First-principles data

Ni4AuAl3 in P4/mmm, Pb_Al center (site 1 of 3), 1 in 12; DFT-r2SCAN; cell length a: 3.978 Å; c lattice constant: 6.380 Å; average nearest-neighbor distance at the 8-coordinate dopant site: 2.556 Å; volumetric strain based on volume per atom: 2.863 %
Ni2Cu4Al in R3m, Cd_Cu center (site 2 of 4), 25% Cd; DFT-PBEsol; cell length a: 2.666 Å; c lattice constant: 43.38 Å; average nearest-neighbor distance at the 12-coordinate dopant site: 2.742 Å; volumetric strain based on volume per atom: 11.01 %
Ni3Fe in Cm; DFT-r2SCAN; cell length a: 4.967 Å; b-axis lattice constant: 16.20 Å; c lattice constant: 2.499 Å
Ti3B4 in Immm, Br_B center (3-fold site), 12.5% Br; DFT-r2SCAN; cell length a: 3.142 Å; b-axis lattice constant: 3.350 Å; c lattice constant: 14.25 Å; average nearest-neighbor distance at the 3-coordinate dopant site: 2.275 Å; volumetric strain based on volume per atom: 10.70 %
BaGa2SiSe6 in P1; DFT-r2SCAN; cell length a: 6.471 Å; b-axis lattice constant: 6.574 Å; c lattice constant: 6.721 Å
Nb7B6S in C2, middle pair; DFT-r2SCAN; cell length a: 11.91 Å; b-axis lattice constant: 8.792 Å; c lattice constant: 7.410 Å; closest separation of the S atom pair: 3.251 Å
Ga3AlAs4 in Cm, Se substituting for As (site 1 of 4), 12.5% Se; DFT-r2SCAN; cell length a: 14.93 Å; b-axis lattice constant: 4.025 Å; c lattice constant: 6.971 Å; average nearest-neighbor distance at the 4-coordinate dopant site: 2.557 Å; volumetric strain based on volume per atom: 1.445 %
NaCl-type ScSe, Ge_Sc center, 1 in 16; DFT-r2SCAN; cell length a: 5.483 Å; average nearest-neighbor distance at the 6-coordinate dopant site: 2.715 Å; volumetric strain based on volume per atom: 0.708 %
TiSn3NbS10 in P3m1; r2SCAN+D3(BJ); cell length a: 3.559 Å; c lattice constant: 29.45 Å
Ba5Pt2In in Fmmm, Ge_In center, 1 in 4; DFT-PBEsol; cell length a: 11.92 Å; b-axis lattice constant: 11.94 Å; c lattice constant: 15.68 Å; average nearest-neighbor distance at the 10-coordinate dopant site: 3.623 Å; volumetric strain based on volume per atom: -1.457 %
Ni3C in R-3c, Ta substituting for Ni, 1 in 24; DFT-r2SCAN; cell length a: 4.591 Å; c lattice constant: 12.91 Å; average nearest-neighbor distance at the 2-coordinate dopant site: 2.101 Å; volumetric strain based on volume per atom: 2.566 %
CaMgY2 in P4mm, Cd_Ca center, 1 in 8; DFT-r2SCAN; cell length a: 3.616 Å; c lattice constant: 9.749 Å; average nearest-neighbor distance at the 12-coordinate dopant site: 3.512 Å; volumetric strain based on volume per atom: -2.382 %
hexagonal Mn3Ge in P63/mmc, Na substituting for Mn, 1 in 18; DFT-r2SCAN; cell length a: 5.548 Å; c lattice constant: 4.458 Å; average nearest-neighbor distance at the 12-coordinate dopant site: 2.820 Å; volumetric strain based on volume per atom: 5.610 %
zircon ScVO4; DFT-r2SCAN; cell length a: 6.798 Å; c lattice constant: 6.131 Å; vs experiment: a = 6.779, c = 6.132 Å (powder X-ray diffraction)
Co3Cu4Al7 in P4/mmm, Zn substituting for Al (site 1 of 4), 14.3% Zn; DFT-PBEsol; cell length a: 2.885 Å; c lattice constant: 20.38 Å; average nearest-neighbor distance at the 14-coordinate dopant site: 2.664 Å; volumetric strain based on volume per atom: -0.393 %
Ta5Si3 in Fmmm, Cd_Si center (10-fold site), 1 in 12; DFT-r2SCAN; cell length a: 9.286 Å; b-axis lattice constant: 9.287 Å; c lattice constant: 11.89 Å; average nearest-neighbor distance at the 10-coordinate dopant site: 2.844 Å; volumetric strain based on volume per atom: 1.448 %
Ti4GaAlN2 in P-6m2; DFT-r2SCAN; cell length a: 2.988 Å; c lattice constant: 13.43 Å
LaRhSn5 in P4/mmm, Sb_Sn center (11-fold site), 1 in 20; DFT-r2SCAN (remark: doubtful: the cells may differ in a second way, such as a distortion that only some of them made, so their differences needn't come from the stated change); cell length a: 4.695 Å; c lattice constant: 7.947 Å; average nearest-neighbor distance at the 11-coordinate dopant site: 3.278 Å; volumetric strain based on volume per atom: 0.979 %
CsB2TaO6 in Pmn21, P_O center (site 1 of 4), 1 in 24; DFT-HSE06; cell length a: 7.447 Å; b-axis lattice constant: 4.385 Å; c lattice constant: 9.778 Å; average nearest-neighbor distance at the 2-coordinate dopant site: 2.530 Å; volumetric strain based on volume per atom: 8.958 %
Pb3O4 in Pbam, Gd_Pb center (site 1 of 2), 1 in 12; DFT-PBEsol; cell length a: 6.630 Å; b-axis lattice constant: 10.06 Å; c lattice constant: 3.471 Å; average nearest-neighbor distance at the 6-coordinate dopant site: 2.307 Å; volumetric strain based on volume per atom: -0.496 %
YAg8Al4 in C2/m, In_Al center, 1 in 8; DFT-PBEsol; cell length a: 10.66 Å; b-axis lattice constant: 9.204 Å; c lattice constant: 5.345 Å; average nearest-neighbor distance at the 10-coordinate dopant site: 2.792 Å; volumetric strain based on volume per atom: 1.745 %
ScPd2Cu in I4/mmm; DFT-r2SCAN; cell length a: 4.069 Å; c lattice constant: 7.326 Å; density: 8.801 g cm⁻³; average nearest-neighbor distance: 2.737 Å; shortest interatomic contact: 2.737 Å
Zn5SeTe4 in I-4m2; DFT-r2SCAN; cell length a: 4.267 Å; c lattice constant: 30.04 Å
Ti10ZnSb5 in C2; DFT-r2SCAN; cell length a: 11.72 Å; b-axis lattice constant: 10.47 Å; c lattice constant: 5.259 Å